Simulation summary

DFT (PBEsol) predicts that K1 Se2 V1 in R3m has a theoretical Eg of 0.00 eV.
PBE+D3(BJ) gives ordered ZnGe0.5Si0.5N2 in Pc (remark: doubtful: it includes the strain energy of another functional's geometry) an E_f of -0.59 eV/atom.
PBE+D4 gives layered perovskite cesium antimony bromide an atomic volume of 38.2 Å³/atom. In the lab, it shows a volume of 37.80 Å³/atom (diffraction).
MACE-MPA-0 (machine-learned potential) predicts that Fe4 Ni1 in Fmmm (-2% biaxial strain in the (001) plane) has a strain energy per atom of 10.41 meV atom⁻¹ and an average in-plane normal stress (+ tensile, − compressive) of -7.316 GPa.
DFT (PBE) gives Co3 Fe4 Ni1 in Cmmm (+1.5% uniaxial strain along [010]) a maximum distance from Ni to its first-shell neighbors of 2.857 Å and a mean transverse strain ε_trans of -0.636 %.
DFT (PBEsol) predicts that Hf1 O8 Pb1 Si2 in Imm2 (at 5 GPa) has a cell parameter a of 6.368 Å, a lattice parameter b of 6.394 Å, a unit-cell parameter c of 6.034 Å, a crystallographic density Dx of 7.702 g/cm³, a mean nearest-neighbour distance of 1.805 Å and an average nearest-neighbor distance at the 6-coordinate Hf site of 2.042 Å.
DFT (PBEsol) gives Al1 C1 Nb1 Ti1 in P-3m1 an atomic volume of 14.0 Å³/atom.
DFT (PBE) gives Dy1 Ge2 Mn6 Sn4 in P6/mmm an atomic volume of 16.6 Å³/atom.
HSE06 hybrid DFT gives zinc-blende InP in F-43m (+1% uniaxial strain along [111]) a theoretical minimum vertical band gap of 1.220 eV. Experiment gives unstrained InP (F-43m) a band gap of 1.35 eV (300 K).
PET-OMAD-S (machine-learned potential) gives wurtzite CuI in P63mc a min. optical phonon freq. at Γ (imag. as negative) of 38.85 cm^-1.
MS2 predicts that F1 H2 La1 in P6/mmm (-2% uniaxial strain along [11-20]) has an atomic volume of 17.2 Å³/atom.
DFT-LDA gives N2 O1 Si1 Ti1 in Cc (remark: doubtful) a hole effective mass (harmonic mean over directions) of 1.986 m_e.
PET-OMat-S (machine-learned potential) gives Ge4 Ni1 Pd1 Pt2 in Pm (-4.5% uniaxial strain along [001]) a strain energy per atom of 10.40 meV atom⁻¹ and a uniaxial stress σ (positive in tension) of -4.517 GPa.
PET-OMAD-S (machine-learned potential) predicts that Cd3STe2 in Cm (+2.4% biaxial strain in the (001) plane) has an atomic volume of 31.6 Å³/atom.
MACE-MPA-0 (machine-learned potential) gives chalcopyrite cadmium germanium arsenide (+1.5% biaxial strain in the (001) plane) an atomic volume of 26.5 Å³/atom.
MACE-MPA-0 (machine-learned potential) predicts that Al3 Cu1 In2 O8 in Cm has a min. optical phonon freq. at Γ (imag. as negative) of 58.96 cm^-1.
MACE-MPA-0 (machine-learned potential) gives Nb1 O5 Ta1 in Pm (-0.75% biaxial strain in the (001) plane) (remark: doubtful) a strain energy per atom of 2.206 meV atom⁻¹ and an average in-plane normal stress (+ tensile, − compressive) of -3.324 GPa.
r2SCAN meta-GGA gives K6 O7 Si2 in P2_1/c (+2.4% uniaxial strain along [010], other dimensions held) a mean nearest-neighbour distance of 2.066 Å, a minimum distance from Si to its nearest neighbors of 1.627 Å and a maximum distance from Si to its first-shell neighbors of 1.690 Å.
DFT (PBE) gives K1 La1 O6 Ti2 in Pmm2 a low-frequency dielectric constant of 262.7.
r²SCAN+rVV10 gives ordered In0.125Ga0.875Se in P3m1 a hole effective mass (harmonic mean over directions) of 0.308 m_e.
DFT (PBEsol) predicts that rutile titanium dioxide in P4_2/mnm (+4.5% shear strain between [001] and [100]) (remark: without LO-TO splitting) has a highest Γ-point phonon frequency of 794 cm^-1. Measurements on unstrained TiO2 (rutile, P42/mnm) find a highest zone-centre phonon of 826 cm⁻¹ (Raman).
HSE06 hybrid DFT gives a free-standing 2D crystal of GeP (germanium phosphide) (+1.5% biaxial strain in its plane) an IP of 6.08 eV.
DFT (PBE) predicts that ordered Cd0.5Zn0.5S in P-4m2 (+2% uniaxial strain along [110], other dimensions held) has a hole effective mass (harmonic mean over directions) of 0.336 m_e.
vdW-DF-C09 predicts that Cd1 S5 Sn4 in I4/mmm has an atomic volume of 23.7 Å³/atom.